formula & space group & system & method & remark & result & experiment \\
\hline
Hg₂La & #191 & -3% biaxial strain in the (0001) plane & PET-OMat-S (machine-learned potential) & without LO-TO splitting & highest-frequency Γ mode without LO–TO splitting 126 cm^-1 & - \\
ordered Ge₀.₅Si₀.₅O₂ & #65 & -1.2% uniaxial strain along [100] & rigid-ion Morse (force field) & - & E_strained − E_unstrained 1.426 meV per atom; uniaxial tensile stress (negative in compression) -4.364 GPa & - \\
alpha-Sr2VO4 & I4/mmm & -0.75% biaxial strain in the (110) plane & r²SCAN & - & DOS near EF (about ±0.2 eV) 0.286 states/eV per atom; spin polarisation near the Fermi level 96.46 %; largest single-site spin moment (m_max) 0.992 μ_B; E_strained − E_unstrained 1.512 meV per atom; average in-plane stress (tensile positive) -2.207 GPa & - \\
fcc Ir & Fm-3m & at 20 GPa & MS2 & - & mean atomic volume 13 Å3/atom & Ir (Fm-3m) at ambient pressure: volume = 14.15 Å³/atom (diffraction) \\
Co2GeSi & P21 & +1.5% uniaxial strain along [100] & PBE0 & doubtful: the step to a band edge, which was taken from another method's bands, may not hold here & calculated minimum direct band gap 0.784 eV & - \\
Zn₂AsI & #160 & - & HSE06@PBE & - & calculated VBM–CBM gap 1.2 eV & - \\
GaLaBaO₄ & #107 & +3% uniaxial strain along [001] & PBE & doubtful & uniaxial tensile stress (negative in compression) -0.583 GPa & - \\
ordered Mg₀.₂₅Cd₀.₇₅Se & #38 & +1.5% uniaxial strain along [100] & r²SCAN & - & harmonic mean of the directional hole effective masses 0.361 m0; E_strained − E_unstrained 0.754 meV per atom; uniaxial tensile stress (negative in compression) 0.668 GPa & - \\